Computed values

## Ru₄SnN₂O (P6̄m2, no. 187)
DFT-HSE06 results
computed E_g: 0.00 eV

## TlIn₂H₃F₆ (C2/m, no. 12)
DFT (LDA) results
volume per atom: 17.7 Å³ per atom

## lithium indium ditelluride (LiInTe₂) (P3̄m1, no. 164), at 2 gigapascals
DFT-HSE06 results
a: 4.175 Å
lattice parameter c: 6.771 Å
crystallographic density D_x: 6.124 g/cc
average nearest-neighbour interatomic distance: 2.941 Å
minimum distance from In to its nearest neighbors: 2.954 Å
longest In–neighbour distance in the first coordination sphere: 2.954 Å
lab value: LiInTe2 (tetragonal, I-42d) at ambient pressure: density 4.87 g/cm³

## hafnium mononitride (HfN) (P6₃/mmc, no. 194)
DFT-PBEsol results
electronic density of states near the Fermi level (within about 0.4 eV): 0.242 states/eV per atom
direction-averaged ω_p: 5.474 eV
Drude ħω_p (ab-plane component): 3.810 eV
c-axis Drude plasma frequency: 7.800 eV
mean ρ_0 × λ over crystal directions: 12.35 10⁻¹⁶ Ω m²
in-plane ρ_0 × λ (⊥ c): 27.16 10⁻¹⁶ Ω m²
lab value: HfN (Fm-3m): plasma energy 8.09 eV (film, 295 K, Drude-Lorentz fit to published optical spectra)

## potassium hexafluoroplumbate(IV) (K₂PbF₆) (P3̄m1, no. 164)
DFT-r2SCAN results
maximum phonon frequency at Γ (simulation cell): 518.2 cm⁻¹

## TaWS₃Se (P3m1, no. 156)
rVV10 results
volume per atom: 20.0 Å³ per atom

## Rh₄Co (I4/m, no. 87)
MACE-MPA-0 (machine-learned potential) results
C44: 172.8 GPa
Hill-averaged Poisson ratio: 0.281
polycrystalline longitudinal elastic wave velocity v_l: 6.263 km/s
transverse sound velocity v_t of the polycrystalline aggregate: 3.458 km/s
θ_D from elastic constants: 479.5 K

## IrSi₂ (Pnnm, no. 58)
vdW-DF-cx results
remark: doubtful: it includes the strain energy of another functional's geometry
formation energy per atom: -0.41 eV/atom

## GaAsSiO (P4/nmm)
AM05 results
electronic density of states near the Fermi level (within about 0.2 eV): 0.295 states/eV per atom

## YGaAl2N4 (Pmm2), +3.6% uniaxial strain along [010]
DFT-PBEsol results
computed E_g^dir: 2.352 eV

## Ag₂FeSnS₄ (Fmm2, no. 42)
Hartree-Fock results
maximum site-projected spin moment: 3.763 Bohr magnetons

## ZrAgAl (P6̄m2, no. 187), uniaxially strained by +1.5% along [0001]
MACE-MPA-0 (machine-learned potential) results
lowest optical-branch frequency at the BZ center (negative for an imaginary mode): 91.85 cm⁻¹

## NaAlSiO₄ (I4̄, no. 82)
DFT-PBEsol results
computed E_g^dir: 4.881 eV

## AlB2P2As (I-4m2)
r2SCAN-L results
volume per atom: 15.1 Å³ per atom

## InAl₆Sb₃As₄ (C2/m, no. 12)
DFT-PBEsol results
lowest optical-branch frequency at the BZ center (negative for an imaginary mode): 44.01 cm⁻¹

## InGaS2 (C2/c)
DFT-PBEsol results
average distance between Ga and its 4 nearest neighbours: 2.297 Å